Computed values

Formula & Symmetry & Case & expt. & Theory & Remark & Result \\
\hline
CdMgS2 & R-3m, no. 166 & -0.75% (0001) biaxial strain & - & TASK & - & electron effective mass 0.35 m0 \\
La3In & P63/mmc & -3.6% biaxial strain in the (10-10) plane, other dimensions held & - & DFT (PBEsol) & - & density of electronic states g(E) within roughly 0.2 eV on either side of the Fermi level 1.202 states/eV per atom; ⟨σ_∥⟩ (tension positive) -4.184 GPa \\
Ba2O6TiZr & P4/mmm, no. 123 & - & - & rigid-ion Morse (force field) & - & bulk modulus B 171 GPa \\
InS2Ta & P63/mmc, no. 194 & - & - & DFT (PBE) & - & heat of formation -1.0 eV atom⁻¹ \\
Mo4S3Se4Te & Pm & -0.5% uniaxial strain along [010] & - & PBE+D3(BJ) & - & strain energy 0.321 meV/atom; σ_uniaxial (tensile > 0) -0.938 GPa \\
C8HfSi7 & P3m1, no. 156 & - & - & HSE06@PBE & - & calculated E_gap 1.8 eV \\
rock-salt OZn & Fm-3m, no. 225 & - & OZn (P63mc): longitudinal speed of sound 6340 m/s, transverse speed of sound 2945 m/s (single crystal, thickness shear mode), Debye temperature 416 K; OZn (zincite, P63mc): Poisson's ratio 0.357 (polycrystal, 298 K, 99% dense, ultrasonic interferometry) & PBE+U & - & Poisson's ratio (Voigt–Reuss–Hill average) 0.332; polycrystalline P-wave velocity 6.173 km/s; transverse wave speed c_T in a polycrystalline solid 3.098 km/s; elastic Debye temperature θ_D 478.3 K \\
AsBiFe2K & I4mm, no. 107 & - & - & DFT (r2SCAN) & - & net magnetic moment μ 0.8 μ_B/atom \\
Mg5HgSe2Te4 & P3m1 & - & - & DFT (PBE) & - & volume per atom 32 Å^3/atom \\
Li2NbS6Ta & R3, no. 146 & - & - & optB86b-vdW & - & calculated E_gap 0.8 eV \\
rhombohedral BiFeO3 & - & -4.5% biaxial (0001) strain at constant perpendicular cell length & BiFeO3 (perovskite): saturation moment per atom 0.01 μB (in a saturating field, 5 K, weak ferromagnetism of canted antiferromagnet, epitaxial film, SQUID magnetometry) & DFT (PBE) & not the ground state & net magnetic moment μ 0.6 μ_B/atom \\
MgSe2Zn & R3m, no. 160 & - & - & DFT (PBEsol) & without LO-TO splitting & ω_max(Γ) 293 cm^-1 \\
AlB2GaN4 & Amm2, no. 38 & - & - & vdW-DF-cx & - & volume per atom 8 Å^3/atom \\
Cr2I2OS & Pmm2, no. 25 & - & - & r2SCAN+rVV10 & - & net magnetic moment μ 1.0 μ_B/atom \\
La3N3O4Ti2 & I-4m2, no. 119 & - & - & DFT (PBE) & doubtful: it includes the strain energy of another functional's geometry & heat of formation -2.5 eV atom⁻¹ \\
Pt2SSe3 & P3m1, no. 156 & - & - & hybrid DFT (HSE06) & - & calculated E_gap 0.0 eV \\
C2NiY & Amm2, no. 38 & same cell size and shape as LaNiC2 & - & DFT (PBE) & - & density of electronic states g(E) within roughly 0.2 eV on either side of the Fermi level 0.337 states/eV per atom; average Fermi velocity 3.723 10⁵ m/s \\
Ag2Cu7NiPt2 & Pmm2, no. 25 & - & - & RPBE & doubtful: it includes the strain energy of another functional's geometry & heat of formation 0.1 eV atom⁻¹ \\
NaCa4AsO3 & P-6m2 & - & - & revTPSS & - & calculated E_gap 1.0 eV \\
ClHg & I4/mmm, no. 139 & - & C44 8.55 GPa (Brillouin scattering) & r2SCAN+rVV10 & - & C44 9.37 GPa \\
AlBiO3 & R3m, no. 160 & +3% (0001) biaxial strain & - & PBE+D3(BJ) & - & electron effective mass 0.33 m0 \\
InSbTe3 & - & sheet, +1.5% biaxial strain in its plane & - & PBEsol+D3+SOC & - & calculated E_gap 0.3 eV \\
L12 Pd3Sc & Pm-3m, no. 221 & - & a = 3.958 Å (diffraction) & DFT (PBEsol) & - & ρ_calc 9.858 g/cm³; mean distance to the closest neighbouring atom 2.789 Å; lattice parameter a 3.944 Å; mean distance between the palladium site and the 12 closest atoms 2.789 Å \\
BiSb3SeTe5 & Cm, no. 8 & -3% (001) biaxial strain & - & rev-vdW-DF2 & doubtful: it relaxed to a cell whose proportions differ from the given one's by over 8% & strain energy 13.23 meV/atom; ⟨σ_∥⟩ (tension positive) -2.258 GPa \\